{"formula": "Al(OH)3", "sg": "Cc", "xc": "r2SCAN+D4", "volume [Å³/atom]": 6.7, "experimental value": "Al(OH)3 (P21/c): volume 7.39 Å³/atom (diffraction)"}
{"formula": "rhombohedral Eu2Co6Be9Si2", "sg": "R-3m, #166", "xc": "GGA-PBE", "volume [Å³/atom]": 11.4}
{"formula": "NOI", "sg": "Pnma", "xc": "r2SCAN+D4", "volume [Å³/atom]": 24.4}
{"formula": "monoclinic K3As7", "sg": "P2_1/m, #11", "xc": "r2SCAN+rVV10", "volume [Å³/atom]": 31.2}
{"formula": "hexagonal CaMn3Si2", "sg": "P6/mmm, #191", "xc": "r²SCAN", "volume [Å³/atom]": 16.4}
{"formula": "orthorhombic Sm3Pd2Sn3", "sg": "Cmcm, #63", "xc": "GGA-PBE", "volume [Å³/atom]": 24.8}
{"formula": "cubic WCoSn", "sg": "F-43m, #216", "xc": "r²SCAN", "volume [Å³/atom]": 16.8}
{"formula": "TaVCoB5", "sg": "Amm2", "xc": "r²SCAN", "volume [Å³/atom]": 8.3}